Crystal & Space group & System & Theory & Volume [Å³/atom] & measured \\
\hline
Ta$_{2}$Au$_{3}$ & P4/nmm, no. 129 & - & HSE & 17 & - \\
SiP & P-3m1, no. 164 & - & r2SCAN+D3(BJ) & 20 & SiP (Cmc21): volume 20.64 Å³/atom (293 K, diffraction) \\
Fe$_{2}$Co & I4/mmm, no. 139 & - & MEAM (force field) & 12 & - \\
LiTiRhGe & F-43m, no. 216 & - & GGA-PBEsol & 13 & - \\
PbSe & F-43m & - & r2SCAN+rVV10+SOC & 39 & PbSe (Fm-3m): volume 28.45 Å³/atom (120 K, diffraction) \\
chalcopyrite ZnSnAs$_{2}$ & - & biaxially strained by -0.5% in the (001) plane & LDA & 24 & unstrained ZnSnAs2 (I-42d): volume 25.04 Å³/atom (diffraction) \\
InGa3P2Sb2 & Pm & -3% uniaxial strain along [100] & GGA-PBEsol & 25 & - \\
CsScSeTe & R3m, no. 160 & - & r²SCAN & 33 & - \\